First-principles data

Compound & Space group & Case & Theory & Result & experiment \\
\hline
LiBe2GaS4 & I-4 & - & r²SCAN, of the electrons alone & index of refraction (n) 2.218; linear birefringence 0.028 & - \\
orthorhombic YScGe$_{2}$ & Amm2, no. 38 & - & r²SCAN, from the Fermi surface & mean plasma frequency 3.83 eV & - \\
BaPtP & P-6m2 & - & r²SCAN, from the Fermi surface & mean plasma frequency 4.68 eV & - \\
tetragonal Ti$_{3}$PtN & I4/mcm, no. 140 & - & r²SCAN+rVV10, from the Fermi surface & mean plasma frequency 2.51 eV & - \\
BaTh2Se4S2 & Immm & - & r²SCAN+rVV10, for the best-conducting or the mean polarisation & lowest plasmon energy (best-conducting or mean polarization) 10.78 eV & - \\
rock-salt MgSe & - & - & r²SCAN+rVV10 & E$_{f}$ -1.47 eV/atom & formation enthalpy = -293 kJ/mol (powder, tabulated experimental enthalpy) \\
monoclinic RbB$_{2}$F$_{7}$ & C2, no. 5 & - & r²SCAN+rVV10 & computed smallest direct gap 8.80 eV & - \\
tetragonal TiNbH$_{4}$ & P4/mmm, no. 123 & - & r2SCAN meta-GGA & E$_{f}$ -0.41 eV/atom & - \\
monoclinic NaBP$_{2}$O$_{7}$ & P2/c, no. 13 & - & r²SCAN+rVV10 & E$_{f}$ -2.44 eV/atom & - \\
tetragonal Li$_{3}$Ni$_{2}$ & I4$_{1}$/amd, no. 141 & - & r2SCAN meta-GGA & E$_{f}$ 0.33 eV/atom & - \\
trigonal MgPd$_{2}$Sn$_{2}$ & P$\bar{3}$m1, no. 164 & wavelength: 633, thickness: 10 & GGA-PBEsol & CIELAB b* 2; chroma in the L*a*b* color space 4; solar absorptance α$_{s}$ (flat surface) 43 %; luminous transmittance in daylight (10 nm film) 18 %; hyperbolic window width ΔE 0.00 eV; 633 nm reflectivity contrast between light polarizations 8 points & - \\
rhombohedral PbPdF$_{6}$ & R$\bar{3}$, no. 148 & - & r²SCAN+rVV10 & volume 14.7 Å^3/atom & - \\